BiPd2 in Cmc21; PET-MAD-S 1.6 (machine-learned potential); volume 19 Å³/atom
L12 Pd3Sn in Pm-3m; r2SCAN; volume 16 Å³/atom [experiment: volume 15.71 Å³/atom (diffraction)]
CoLaNiP2 in I-4m2; PET-OMat-S (machine-learned potential); volume 16 Å³/atom
AuIn2La6 in P-62m; MACE-MPA-0 (machine-learned potential); volume 32 Å³/atom
ClKMoO5P in P4/nmm; HSE06; volume 17 Å³/atom
AuCs2O4Pd in Amm2; r2SCAN+D3(BJ); volume 24 Å³/atom
Zr8Rh in I4/mmm; HSE12s; volume 22 Å³/atom
double perovskite AgAuCl6Cs2 in I4/mmm; HSE06; volume 32 Å³/atom [experiment: volume 29.98 Å³/atom (diffraction)]